Na5LiF6 (C2/m), -0.5% strain applied along the [100] axis | PBE | cell volume per atom: 12.2 Å3/atom
Cd3HgTe4 (P-43m) | LDA | cell volume per atom: 33.2 Å3/atom
Mg2HgZnO4 (P4/mmm), +1% (100) biaxial strain | PBEsol | cell volume per atom: 11.2 Å3/atom
ZnSnO3 (R32), -1% (0001) biaxial strain | PBEsol+D3 | cell volume per atom: 11.3 Å3/atom
NaLiNi2O4 (C2/m), -2% (001) biaxial strain | PBE | cell volume per atom: 9.3 Å3/atom
KLiTaNbO6 (R3) | PBEsol | cell volume per atom: 12.4 Å3/atom
calcite-type AlBO3 (R-3c) | PBEsol | cell volume per atom: 7.9 Å3/atom; vs experiment: volume 7.91 Å³/atom (diffraction)
ZrC (P6_3/mmc) | PET-MAD-S 1.6 (machine-learned potential) | cell volume per atom: 15.6 Å3/atom; vs experiment: ZrC (Fm-3m): volume 12.98 Å³/atom (298 K, diffraction)
RuNbO4 (Cmmm), +2.4% (100) biaxial strain | PBEsol | cell volume per atom: 11.4 Å3/atom
In3GaSb4 (Amm2) | PET-OMat-S (machine-learned potential) | cell volume per atom: 34.9 Å3/atom
PbCaRu2O6 (I-42m), -1% uniaxial strain along [100] | MACE-MPA-0 (machine-learned potential) | cell volume per atom: 12.3 Å3/atom
VN (P4/nmm) | PET-MAD-S 1.6 (machine-learned potential) | cell volume per atom: 8.6 Å3/atom; vs experiment: VN (Fm-3m): volume 8.79 Å³/atom (diffraction)
CuTiS2 (R-3m) | MACE-MPA-0 (machine-learned potential) | cell volume per atom: 18.1 Å3/atom
Ta2WMoSe8 (Pmm2), +2.4% (010) biaxial strain | PBE+D3(BJ) | cell volume per atom: 21.3 Å3/atom
WTiSi2 (P-6m2) | PW91 | cell volume per atom: 15.1 Å3/atom
Mo6C5 (C2/m) | PET-OMat-S (machine-learned potential) | cell volume per atom: 11.4 Å3/atom